{"formula": "orthorhombic lead tetroxide", "sg": "Pbam, #55", "case": "+1% [100] uniaxial strain", "xc": "DFT-r2SCAN", "mean atomic volume [Å³ per atom]": 17.2, "measured": "unstrained Pb3O4 (P42/mbc): volume 18.20 Å³/atom (293 K, diffraction)"}
{"formula": "W2Ga3", "sg": "P-1", "xc": "DFT-r2SCAN", "mean atomic volume [Å³ per atom]": 15.1}